Calculated properties

Compound & Symmetry & Case & Method & Result & measured \\
\hline
skutterudite Sn$_{3}$Ir$_{2}$Te$_{3}$ & - & (10$\bar{1}$1) facet & r2SCAN+rVV10 & surface energy γ 1.03 J m-2 & - \\
niobium zinc nitride (Nb$_{3}$Zn$_{3}$N) & Fd$\bar{3}$m & (311) facet & r2SCAN & surface energy γ 2.28 J m-2 & - \\
Gd$_{3}$(BO$_{3}$)$_{2}$(OH)$_{3}$ & Cc & - & r2SCAN & shear modulus of elasticity 57 GPa; Young modulus 149 GPa & - \\
lithium dysprosium tungsten oxide (LiDyW$_{2}$O$_{8}$) & P2/c & - & r2SCAN & enthalpy of formation -2.76 eV/atom & - \\
magnesium hafnium nitride (MgHfN$_{2}$) & I4$_{1}$/amd & substitutional Bi on the Hf site (Bi$_{\mathrm{Hf}}$) & the study of a defect (r2SCAN, against HSE06's band edges) & defect formation enthalpy at mid-gap E$_{F}$ under the growth conditions most favourable to the defect 4.22 eV & - \\
HfTaV$_{4}$ intermetallic & F$\bar{4}$3m & - & r2SCAN & atomic volume 15.5 Å^3/atom & - \\
bismuth tin oxide (Bi$_{12}$SnO$_{20}$) & I23 & Ag at an interstitial site (Ag$_{\mathrm{i}}$) & the study of a defect (r2SCAN, against HSE06's band edges) & defect formation enthalpy at mid-gap E$_{F}$ under the growth conditions most favourable to the defect 1.87 eV; ΔE$_{f}$ of the interstitial (E$_{F}$ at mid-gap, μ of the pure element) 1.87 eV & - \\
AuSb$_{7}$Te$_{16}$F$_{48}$ & P1 & - & r2SCAN+rVV10 & mass per unit volume 5.20 g cm⁻³; E$_{compound}$ − E$_{competing}$ phases 134 meV/atom; cohesion energy 3.38 eV/atom & - \\
silver zinc indium sulfide (AgZn$_{2}$InS$_{4}$) & I$\bar{4}$ & - & the study of doping limits (r2SCAN, against HSE06's band edges) & p-type doping limit relative to the valence band maximum 0.64 eV; n-type doping limit below the CBM 0.208 eV & - \\
Ba$_{2}$WO$_{3}$F$_{4}$ & Cc & (110) facet & r2SCAN+rVV10 & surface energy γ 0.61 J m-2 & - \\
La6UO12 & R-3 & - & r2SCAN, at 300 K with vibrations & mean atomic volume at T = 300 K (r²SCAN, lattice vibrations included) 16.85 Å^3/atom & volume = 16.62 Å³/atom (diffraction) \\
zirconium iron silicide (ZrFe$_{2}$Si$_{2}$) & I4/mmm & NSP calculation & r2SCAN & enthalpy of formation -0.48 eV/atom & - \\
ZnGaAlO4 & Imma & pH: 7 & a Pourbaix diagram (r2SCAN, with tabulated energies of ions and oxides) & Pourbaix decomposition energy at pH 7 and 1.23 V 0.01 eV/atom; fraction of non-O, non-H atoms dissolved or released as gas at pH 7 and 1.23 V 0.00 %; volume of oxygen-bearing solid decomposition products relative to the original volume at 1.23 V and pH 7 1.0 & - \\
Bi$_{3}$AsSe$_{3}$ & R3m & - & r2SCAN & magnetic moment 0.00 μ_B/atom & - \\
Cs4SCl2 & I41/amd & - & DD-r2SCANH with spin-orbit coupling & calculated band gap 4.32 eV & - \\
GdZnGa intermetallic & P6$_{3}$/mmc & (10$\bar{1}$2) facet & r2SCAN & WF 3.60 eV & - \\